According to derived from a Pourbaix diagram (r²SCAN+U, with tabulated energies of ions and oxides), ZnCo2O4 (Fd-3m, cubic) has a largest driving force per Co atom to decompose in water at pH 14 from 0.6 to 1.5 V of 0.00 eV.
At the derived from a Pourbaix diagram (r²SCAN+U, with tabulated energies of ions and oxides) level, spinel MgCo2O4 shows a largest driving force per Co atom to decompose in water at pH 14 from 0.6 to 1.5 V of 0.15 eV.